WC predicts that rhombohedral Sb [R-3m] (+1.5% biaxial strain in the (0001) plane) has a volume of 30.8 Å³/atom. Experiment gives unstrained Sb (R-3m) a volume of 30.20 Å³/atom (diffraction).

PBEsol predicts that Ta2NbAl9 [Fmmm, orthorhombic] has a volume of 15.8 Å³/atom.

SevenNet-l3i5 (machine-learned potential) gives KLaSn2O6 [P4/mmm, tetragonal] (under biaxial strain of +1% in the (001) plane) a volume of 14.0 Å³/atom.

SevenNet-l3i5 (machine-learned potential) gives cadmium germanium phosphide [R3m, rhombohedral] (at p = 12 GPa) a volume of 20.2 Å³/atom. Experiment gives CdGeP2 (I-42d) at ambient pressure a volume of 22.15 Å³/atom (diffraction).

PBEsol gives RbBr3 [I4/mmm] a volume of 31.9 Å³/atom.

MACE-MPA-0 (machine-learned potential) predicts that stannite Cu2HgSiTe4 [I-42m] (+1.5% uniaxial strain along [110]) has a volume of 29.3 Å³/atom.

MEAM (force field) gives α-chromium metal a volume of 12.0 Å³/atom. As measured, it has a volume of 11.99 Å³/atom (diffraction).

PBE gives Sn2GeSeTe2 [P-3m1, trigonal] a volume of 29.6 Å³/atom.

GFN1-xTB (tight binding) gives NiSi2 [Fm-3m] a volume of 15.0 Å³/atom. In experiments on it, the volume is 13.17 Å³/atom (diffraction).

rSCAN gives MoNiSi [F-43m, cubic] a volume of 14.4 Å³/atom.

PBEsol predicts that Ta2Nb2Si3Ge [Pm] has a volume of 15.9 Å³/atom.

MACE-MPA-0 (machine-learned potential) gives BiRuO3 [R3c, rhombohedral] (under biaxial strain of +1.5% in the (0001) plane) a volume of 12.9 Å³/atom.